According to OFR2, MgCsRbCl4 in I4mm (remark: doubtful) has a hole conductivity effective mass (directional harmonic mean) of 2.724 m_0.

According to LDA, CoYC2 in Amm2 has a density of states within about 0.2 eV of the Fermi energy of 0.382 states/eV per atom and an average band velocity magnitude at E_F of 2.391 10⁵ m/s.

According to r²SCAN, Rh3PtGa2 in P2/m (+3% biaxial strain in the (001) plane, other dimensions held) has a density of states within about 0.2 eV of the Fermi energy of 0.729 states/eV per atom, an energy relative to the unstrained structure of 35.64 meV atom⁻¹ and a direction-averaged in-plane stress σ_ip (positive for tension) of 12.41 GPa.

At the TASK level, ordered Sc0.875In0.125N in I4/mmm shows an effective mass of electrons of 0.31 m_0.

According to PBE0, InSc2N3 in P-3m1 ((0001) in-plane biaxial strain of -3.6%, no out-of-plane cell relaxation) has a computed energy band gap of 2.60 eV.

According to HSE06+D3(BJ), Bi3SbS3Te3 in Pm (ε_[010] = -2.4%, uniaxial) has a computed energy band gap of 0.87 eV.

At the r²SCAN level, MoMn5 in C2/m (remark: doubtful) shows a density of states within about 0.2 eV of the Fermi energy of 0.630 states/eV per atom, a spin polarization near E_F of -7.68 % and a largest on-site spin moment of 3.550 μB.

At the PBEsol level, InBaAs in P3m1 shows a heat of formation of -0.71 eV atom⁻¹.

At the PET-MAD-S 1.6+D3(BJ) (machine-learned potential) level, NaIF2 in P63/mmc shows a frequency of the lowest Γ-point optical mode (negative values denote imaginary frequencies) of -54.55 1/cm.

At the LDA level, AlGa2PAs2 in I-4m2 ((001) biaxial strain, ε = -0.8%) shows a volume of 21.4 A^3/atom.

At the r²SCAN+SOC level, InGaAsBi in P3m1 shows a heat of formation of -0.18 eV atom⁻¹.

According to HISS, Fe6Al3VSi2 in Cmmm (+0.8% uniaxial strain along [001]) has a volume of 10.7 A^3/atom.

According to LDA (VWN), α-PtO2 in P-3m1 has a computed energy band gap of 1.25 eV. When PtO2 (P-3m1) is measured, the band gap is 1.3 eV (film, optical).

According to MN15-L, V2Al3 in C2/m (+2% uniaxial strain along [001]) has a density of states within about 0.2 eV of the Fermi energy of 0.336 states/eV per atom.

According to LDA, Ga2Cr in P6/mmm (remark: without LO-TO splitting) has a top zone-centre optical mode of 257 1/cm.

At the HSE06 level, K2CsBr3 in P-3m1 shows a lattice parameter along the a axis of 4.863 Å, a c of 12.01 Å, a theoretical density of 3.045 g/cm3 and an avg. NN distance r_NN of 3.411 Å.